Simulation summary

Al2InP3 (No. 156) by PET-OMat-S (machine-learned potential) => enthalpy of formation -0.47 eV per atom
wurtzite AsIn (No. 186) by CHGNet 0.3.0 (machine-learned potential) => elastic stiffness constant C44 3.75 GPa, isotropic Poisson ratio (VRH) 0.425, estimated Vickers hardness (empirical correlation) 0.781 GPa, longitudinal sound speed in the polycrystalline material 2.735 km s⁻¹, vt (polycrystal) 0.988 km s⁻¹, ΘD (elastic) 107.8 K; vs observed: AsIn (F-43m): Poisson's ratio = 0.28 (polycrystal), Vickers hardness = 3 GPa, longitudinal speed of sound = 4.28 km/s, transverse speed of sound = 2.35 km/s; AsIn (sphalerite, F-43m): Debye temperature = 249 K
BaFe2LaO6 (No. 225), -3% uniaxial strain along [111] by DFT-PBE => density of electronic states g(E) within roughly 0.2 eV on either side of the Fermi level 0.326 states/eV per atom, spin polarization near the Fermi level -45.04 %, max. atomic spin moment ms 2.619 Bohr magnetons
AsCa2K2P (No. 99) by WC => calculated direct band gap 1.521 eV
BrIPb (No. 160), -1.2% biaxial strain in the (0001) plane by HSE06@PBE => calculated direct band gap 3.096 eV
Ti2W (No. 139), -0.75% biaxial strain in the (001) plane by EAM (force field) (remark: doubtful: it relaxed to a cell whose proportions differ from the given one's by over 8%) => E_strained − E_unstrained 0.773 meV/atom, average in-plane stress (tensile positive) -0.918 GPa
HfO4Zr (No. 88), +2.4% uniaxial strain along [001] by DFT-PBEsol (remark: doubtful) => mh* (harmonic average over directions) 1.216 m_0
SnAsBr (P3m1) by optB88-vdW => calculated Eg 0.18 eV
Co2Fe2Ni3Pt (No. 99), -3% uniaxial strain along [001] by DFT-PBEsol => net magnetic moment μ 1.40 μB/atom
AgPt (No. 187), +2.25% uniaxial strain along [0001], other dimensions held by WC => density of electronic states g(E) within roughly 0.2 eV on either side of the Fermi level 0.404 states/eV per atom, ⟨vF⟩ 8.606 10⁵ m/s, E_strained − E_unstrained 6.012 meV/atom, σ (uniaxial, tension positive) 5.873 GPa
Mg4Zn3O7 (R-3m) by MACE-MPA-0 (machine-learned potential) => volume per atom 9.9 A^3/atom
Se (No. 221) by revPBE => density of electronic states g(E) within roughly 0.2 eV on either side of the Fermi level 0.477 states/eV per atom, ⟨vF⟩ 16.30 10⁵ m/s
HfO6Pb2Ti (No. 123) by DFT-PBEsol => calculated Eg 2.25 eV
AlAsInP (No. 25), -4.5% biaxial strain in the (001) plane, other dimensions held by DFT-PBEsol => mean nearest-neighbour (NN) spacing 2.376 Å, shortest P–X distance (X in the first shell) 2.324 Å, maximum first-shell bond length around phosphorus 2.470 Å
spinel In2MgS4 by DFT-PBEsol => calculated direct band gap 1.736 eV
cubic In2O3, -3% biaxial strain in the (001) plane, other dimensions held by DFT-r2SCAN => mean nearest-neighbour (NN) spacing 2.100 Å, shortest In–X distance (X in the first shell) 2.093 Å, maximum first-shell bond length around indium 2.209 Å
GeNi4Pt (No. 187) by SevenNet-l3i5 (machine-learned potential) => volume per atom 12.3 A^3/atom
Co3FeMnNi3 (No. 115) by DFT-PBEsol => net magnetic moment μ 1.38 μB/atom
Nb2WVO8 (Cmm2) by DFT-PBEsol (remark: not the ground state) => volume per atom 11.1 A^3/atom
GaGeY (No. 189) by PET-OMAD-S (machine-learned potential) (remark: without LO-TO splitting) => top zone-centre optical mode 224 1/cm
MoTe4W (No. 187) by DFT-PBE (remark: doubtful) => mh* (harmonic average over directions) 0.541 m_0
Ag2CoCu2 (No. 160) by DFT-PBE => density of electronic states g(E) within roughly 0.2 eV on either side of the Fermi level 0.578 states/eV per atom, spin polarization near the Fermi level -51.12 %, max. atomic spin moment ms 1.679 Bohr magnetons
InSe, 2D form by DFT-PBEsol => average in-plane Young's modulus of the sheet 51.06 N/m
GeMnO4 (No. 65) by MACE-MPA-0 (machine-learned potential) => volume per atom 9.7 A^3/atom
O8PbSi2Sn (No. 47) by MACE-MPA-0 (machine-learned potential) => bulk modulus 185 GPa
CoSiW (No. 38), +1.6% uniaxial strain along [010] by PET-OMAD-S (machine-learned potential) => volume per atom 12.1 A^3/atom
CrNiO3 (No. 146) by DFT-PBE => net magnetic moment μ 0.20 μB/atom
TiTaSi2 (Pmm2), at 2.5 GPa by r²SCAN+SOC => density of electronic states g(E) within roughly 0.4 eV on either side of the Fermi level 0.482 states/eV per atom
Ag2P2Y (No. 139) by DFT-PBEsol => lowest zone-center optical phonon frequency (negative if imaginary) 54.71 1/cm
rhombohedral Cl3CsGe, +0.75% uniaxial strain along [1-100] by DFT-PBE (remark: without LO-TO splitting) => top zone-centre optical mode 227 1/cm; vs observed: unstrained Cl3CsGe (R3m): highest zone-centre phonon = 237 cm⁻¹ (powder, unpolarised Raman)
Al3Co3TaTi (No. 25) by DFT (LDA) => density of electronic states g(E) within roughly 0.2 eV on either side of the Fermi level 0.932 states/eV per atom
Hg2SSe (No. 156), -3.6% biaxial strain in the (0001) plane, other dimensions held by PET-MAD-S 1.6 (machine-learned potential) => lowest zone-center optical phonon frequency (negative if imaginary) 11.65 1/cm